With HSE06@PBE, we obtain for high quartz (SiO2) (+2% biaxial strain parallel to (10-10), zero out-of-plane strain) a theoretical lowest direct bandgap of 7.521 eV. Experimentally, unstrained SiO2 (P42/mnm) has an optical gap of 8.75 eV (single crystal, 290 K, optical absorption threshold).
With HSE, we obtain for B1 LiBr (under 15 GPa) a theoretical lowest direct bandgap of 7.410 eV. As measured, LiBr (Fm-3m) at ambient pressure has a band gap of 7.6 eV.
With GGA-PBE, we obtain for a sheet of ordered In0.75Ga0.25S a theoretical lowest direct bandgap of 2.139 eV.
Calculations on ZnSiN2 (P3m1, No. 156) (-1.2% equibiaxial strain in (0001)) with B3LYP yield a theoretical lowest direct bandgap of 2.448 eV.
With DFT-LDA, we obtain for rock-salt RbCl (Fm-3m) (at 1.5 GPa) a theoretical lowest direct bandgap of 5.053 eV. When RbCl (rock salt, Fm-3m) at ambient pressure is measured, the band gap is 8.5 eV (mostly low-temperature values).
With HSE, we obtain for ordered RbSn0.5Ge0.5Br3 (P4/mmm, No. 123) (in the unit cell of Rb2SnGeI6) a theoretical lowest direct bandgap of 1.469 eV.
Calculations on a sheet of Bi2SeTe2 with GGA-PBEsol yield a theoretical lowest direct bandgap of 1.285 eV.
With GLLB-SC, we obtain for 14H-SiC (+0.75% equibiaxial strain in (10-10)) a theoretical lowest direct bandgap of 4.119 eV. As measured, unstrained SiC (cubic, F-43m) has a smallest direct gap of 6.0 eV (300 K).